## MgZnTe2 [P3m1]
GGA-PBEsol results
remark: doubtful
average high-frequency dielectric constant: 7.224
zero-frequency electronic refractive index (directional average): 2.688

## TaSiC$_2$ [#186]
PET-OMat-S (machine-learned potential) results
volume: 12.4 A^3/atom

## trigonal TaHfS3Te [P3m1, trigonal], at p = 0.5 GPa
r2SCAN+rVV10 results
DOS within ~0.2 eV of E$_F$: 0.493 states/eV per atom

## Li2BiSbF12 [P-1]
GGA-PBEsol results
electron band mass: 1.85 m_e

## SnGe [P63/mmc]
LDA results
longitudinal wave velocity of the polycrystalline aggregate: 3.520 km s⁻¹
isotropic aggregate V$_S$: 1.659 km s⁻¹
Debye temperature from elastic wave velocities: 195.2 K

## cubic ScB$_{12}$, -2.25% biaxial strain in the (110) plane
LAK results
volume: 7.5 A^3/atom
experiment: unstrained ScB12 (Fm-3m): volume = 7.80 Å³/atom (diffraction)

## CuS [#131], +1% uniaxial strain along [110], other dimensions held
MACE-MPA-0 (machine-learned potential) results
E(ε) − E(0): 0.382 meV per atom
uniaxial stress (+ tensile, − compressive): 0.683 GPa

## Co3GeSi2 [Cmmm], -1% biaxial strain in the (010) plane
PET-OMat-S (machine-learned potential) results
volume: 11.3 A^3/atom

## Cr$_2$YLaO$_6$ [#146], at 2.5 GPa
RPBE results
largest local spin magnetic moment μ$_{spin}$: 2.631 Bohr magnetons

## Ni$_{21}$B$_6$Ge$_2$ [#225]
GGA-PBE results
net magnetic moment μ: 0.01 μB/atom

## Cs$_2$TeBr$_3$I$_3$ [#160]
SevenNet-l3i5 (machine-learned potential) results
volume: 46.0 A^3/atom

## B2 AlIr [#221]
GGA-PBE results
remark: doubtful
DOS within ~0.2 eV of E$_F$: 0.240 states/eV per atom
mean Fermi velocity ⟨v$_F$⟩: 3.819 10⁵ m/s

## Cr$_2$MgO$_4$ [#141], +2% biaxial strain in the (001) plane
GGA-PBEsol results
net magnetic moment μ: 0.00 μB/atom

## Ti$_2$SrSnO$_6$ [#99]
GGA-PBEsol results
harmonic mean of the directional hole effective masses: 0.673 m_e

## Ni$_6$CoPd [#166]
SevenNet-l3i5 (machine-learned potential) results
elastic stiffness c11: 318.3 GPa
elastic stiffness c12: 155.5 GPa
elastic stiffness c13: 116.6 GPa
elastic stiffness c33: 330.6 GPa
elastic stiffness c44: 24.51 GPa

## Fe3Co2Ni [P4/mmm], -1.5% biaxial strain in the (001) plane
PET-OMat-S (machine-learned potential) results
E(ε) − E(0): 1.116 meV per atom
⟨σ$_∥$⟩ (tension positive): -0.832 GPa